Calculated properties

| formula | symmetry | case | functional | remark | result | measured |
|---|---|---|---|---|---|---|
| Cd2Si2BiAs3 | No. 5 | - | AMSET without the carriers' screening of phonons (r2SCAN's bands fitted to HSE06's, with spin-orbit coupling) | - | fraction of electron scattering due to polar phonons in the pure crystal at 300 K 96 %; n-type power factor anisotropy at 300 K (AMSET, best-axis peak over worst-axis value at the same doping) 1.4; maximum n-type power factor along the best axis at 300 K (AMSET) 9.4 μW/(cm K²); σ (AMSET, n_e = 10¹⁹ cm⁻³, T = 300 K) 1837 S/cm; AMSET carrier mobility at an n-type doping level of 10¹⁹ cm⁻³ and T = 300 K 1147 cm2/V·s | - |
| α-BiBO | - | - | r²SCAN | - | electronic dielectric constant 3.31; frequency of the lowest-lying optic mode at the zone centre 134 1/cm; highest Γ-point phonon frequency including LO–TO splitting 1526 1/cm | electronic permittivity 3.3 (monoclinic, single crystal, along c, 300 K, polarized IR reflectivity) |
| Y4MnGa12 | No. 229 | - | r2SCAN, for the best-conducting or the mean polarisation | - | lowest plasmon excitation energy (polarization-averaged or polarized along the best-conducting direction) 14.33 eV | - |
| Hg8In | No. 12 | (10-1)-oriented surface | r2SCAN+rVV10 | perhaps lowered by a distortion | surface energy per unit area 0.48 J/m² | - |